Computed values

[B3LYP] Zn24Ca7GeO32 in P1, no spin: computed electronic band gap = 0.21 eV
[r2SCANh] BiGa28Al3O48 in P1: computed electronic band gap = 2.89 eV
[DD-r2SCANH with spin-orbit coupling] YGG (yttrium gallium garnet): computed electronic band gap = 6.60 eV [measured: optical gap = 5.5 eV (295 K, absorption onset)]
[HSE06] In3PtNa3O8 in R-3m: computed electronic band gap = 3.53 eV
[HSE06] PdBi14Br16 in P-1: computed electronic band gap = 1.55 eV
[HSE06] LaKSiO4 in Pnma: computed electronic band gap = 6.47 eV
[GW (G₀W₀@HSE06)] GeSb4S7 in P-3m1, start: HSE06: computed electronic band gap = 0.74 eV
[an optimally tuned hybrid with spin-orbit coupling] rock-salt SrO in Fm-3m: computed electronic band gap = 5.73 eV [measured: band gap = 5.7 eV]
[r2SCAN+rVV10] HgAg2SiSe4 in Pmn21: computed electronic band gap = 0.41 eV
[r2SCAN] Ca2BiO6As in Cmc21: computed electronic band gap = 3.80 eV
[r2SCAN] Sn5SbTe4 in I4/mmm: computed electronic band gap = 0.00 eV
[r2SCANh] Sn8MgBa15O32 in Cm: computed electronic band gap = 4.23 eV
[HSE06] Bi24NbSb7Te48 in P1: computed electronic band gap = 0.76 eV
[r2SCAN] magnesium sesquicarbide (Mg2C3) in C2/m: computed electronic band gap = 1.86 eV
[an optimally tuned hybrid with spin-orbit coupling] rubidium tetratitanate (Rb2Ti4O9) in C2/m: computed electronic band gap = 5.50 eV
[HSE06] Ga4GeSb2Se in I-4: computed electronic band gap = 0.89 eV
[HSE06] Mg3TeSe2 in P-3m1: computed electronic band gap = 1.19 eV
[HSE06] SnZnCu2SeS3 in P1: computed electronic band gap = 1.29 eV
[DD-RSH-CAM with spin-orbit coupling] kyawthuite (bismuth antimonate): computed electronic band gap = 4.90 eV
[r2SCAN] pyrochlore lutetium titanate in Fd-3m: computed electronic band gap = 3.07 eV
[HSEsol] Zn15Hg8Mg8CaSe32 in P-4: computed electronic band gap = 1.93 eV
[r2SCAN] Si2ON2 in Cmc21: computed electronic band gap = 5.61 eV
[HSE06] FeZn3Hg8Te12 in P1: computed electronic band gap = 0.82 eV
[HSE06] AlZnAsSe in I212121: computed electronic band gap = 2.27 eV